formula, symmetry, system, method, average volume per atom [Å³ per atom], measured
MnCo2Al, Fm-3m, -, DFT (PBEsol), 11.1, -
scheelite-type HfGeO₄, -, -1.2% equibiaxial strain in (110), r2SCAN meta-GGA, 10.1, unstrained HfGeO4 (I41/a): volume 10.34 Å³/atom (diffraction)
AsInS₂, #160, -, LAK, 25.4, -
YNiSb, #216, -, DFT (PBEsol), 20.5, volume 20.96 Å³/atom (diffraction)
ordered Ta₀.₅Nb₀.₅W, #47, +3% equibiaxial strain in (001), vdW-DF-cx, 17.1, -
InSeBr, #186, -, r2SCAN+D3(BJ), 28.4, -
Sc₃Co₂Zn, #123, moments aligned ferromagnetically, HSE06 hybrid DFT, 17.3, -
HfNi₂Zn, #123, -, DFT (PBEsol), 13.6, -
Pt6Ga8Si, R-3, -, r2SCAN meta-GGA, 16.2, -
K₂ScInO₄, #187, +2% equibiaxial strain in (0001), r2SCAN meta-GGA, 14.6, -
LaMn₂SiN, #63, -1.5% strain applied along the [100] axis, DFT (PBEsol), 14.4, -
W₆Ni₇, #166, +0.5% equibiaxial strain in (0001), r2SCAN meta-GGA, 12.8, -